Computed values

| compound | symmetry | case | method | calculated energy band gap [eV] | expt. |
|---|---|---|---|---|---|
| ordered Sn0.2Si0.8 | R3m | - | r2SCAN+rVV10 | 0.21 | - |
| O1 Sb2 Te2 | - | free-standing 2D crystal | HSE06@PBE | 1.50 | - |
| Mo1 S1 Se1 | P-6m2 | ε_biax = +1% in the (0001) plane | HSE06@PBE | 1.01 | Mo1 S1 Se1 (P3m1): optical gap 1.68 eV (film, 1 layer, photoluminescence) |
| SiGe | Cm | - | GGA-PBEsol | 0.38 | Si0.5Ge0.5 (alloy, amorphous): optical gap 1.43 eV (film, hydrogenated a-Si,Ge:H, about 50 at.% Ge, magnetron sputtered, Tauc plot) |
| TiNbSi4 | Amm2 | - | LAK | 0.00 | - |
| MgZn2S2Se | P3m1 | at 4 GPa | GW (G0W0 from PBE) | 2.86 | - |
| M'-type YTaO4 | - | - | HSE06@PBE | 5.93 | optical gap 5.1 eV (at an unstated temperature, from absorption and luminescence, on a powder) |
| Cd2 S2 Se1 Zn1 | Imm2 | - | HSE06@PBE | 1.75 | - |
| In2ScAlN4 | Pm | +3% biaxial strain in the (100) plane | HSEsol | 1.96 | - |
| CdTeMoO6 | - | sheet | HSE06@PBE | 4.60 | - |
| Cd1 S2 Se1 Zn2 | I-4m2 | - | optB88-vdW | 1.10 | - |
| ordered Zn0.5Cd0.5Te | P-4m2 | at 4.5 GPa | DFT-LDA | 1.15 | - |
| Al1 B5 N6 | P3m1 | uniaxial [1-100] strain of +2%, laterally clamped | HSE06@PBE | 4.86 | - |
| Lu1 O3 Y1 | P3m1 | +0.8% strain applied along the [0001] axis | r²SCAN | 4.79 | - |
| ordered YIn0.5Ga0.5O3 | P-6m2 | -1% strain applied along the [11-20] axis | DFT-LDA | 2.27 | - |
| Cd1 S1 Te5 Zn5 | P3m1 | - | HSE06@PBE | 1.04 | - |